Simulation summary

According to r²SCAN, CoNiZr4 (space group I422) has a volume per atom of 18.2 Å³/atom.

According to r²SCAN, Al4SiGe3P4 (space group Cm) has a volume per atom of 21.2 Å³/atom.

At the r²SCAN level, BaSi2 (space group I41/amd) shows a volume per atom of 25.8 Å³/atom. Measurements on BaSi2 (P-3m1) find a volume of 25.20 Å³/atom (diffraction).

According to r²SCAN, CuNiTe (space group F-43m) (-1% (001) biaxial strain) has a volume per atom of 16.4 Å³/atom.

According to AM05, MoRb2I4Br2 (space group I4/mmm) has a volume per atom of 39.6 Å³/atom.

At the HSE level, Cu2Al3Mo (space group P4/mmm) shows a volume per atom of 13.9 Å³/atom.

At the r²SCAN+SOC level, Bi2GaAu3 (space group I4/mmm) shows a volume per atom of 23.8 Å³/atom.

At the optB88-vdW level, MgCd4S5 (space group R3m) shows a volume per atom of 25.2 Å³/atom.